Simulation summary

## Ca₃TeSe₂ (No. 70)
r²SCAN results
V/N: 28.2 A^3/atom

## Ag₃ZrSi (No. 63)
r²SCAN results
net spin moment: 0.00 Bohr magnetons per atom

## AgInO₅As (No. 2)
r²SCAN+rVV10 results
V/N: 12.7 A^3/atom

## Y3Sn (Pm-3m)
r²SCAN results
shear elastic modulus: 35 GPa
Young's modulus: 86 GPa

## BiB4N4 (R-3m)
r²SCAN+rVV10 results
D_calc: 4.08 g/cm³
decomposition energy (negative if stable): 63 meV per atom
cohesive energy of the solid: 6.38 eV/atom
DOS at the Fermi level: 0.05 per eV per atom

## Mn₂B (No. 63)
r²SCAN results
V/N: 10.1 A^3/atom
experiment: Mn2B (I4/mcm): volume = 9.29 Å³/atom (diffraction)

## Nb₅Ti₃S₁₂ (No. 150), double counting: fixed, bands: pbesol, kelvin: 600
PBEsol+DMFT at 600 K with a fixed double counting, paramagnetic results
paramagnetic DMFT band gap: 0.0 eV
ratio of the DMFT effective mass to the band mass: 2.42
DMFT-calculated electronic heat capacity coefficient per f.u.: 136.8 mJ/(mol K²)
largest persistent on-site moment along one axis in the paramagnetic DMFT solution: 0.79 Bohr magnetons
largest single-axis instantaneous local moment from dynamical mean-field theory: 1.67 Bohr magnetons

## Cr₈InCd₃AsS₁₅(010) surface (No. 6)
r²SCAN results
VBM depth below vacuum: 5.28 eV

## CuMgMnPtSe4 (P-4m2)
r²SCAN+rVV10 results
largest local moment: 4.16 Bohr magnetons
Js: 0.00 T
absolute DOS spin polarization at EF: 0.00 %
FM stabilisation energy against the most favourable competing order: -8 meV per magnetic atom

## AlCo₂S₄ (No. 227)
PBEsol results
bulk modulus B: 125 GPa

## chalcopyrite SnBeP₂(111) surface
r²SCAN results
remark: may be polar
γ_surf: 1.12 J/m2

## Sc₃O₄ (No. 147)
r²SCAN results
formation energy from the elements: -3.60 eV/atom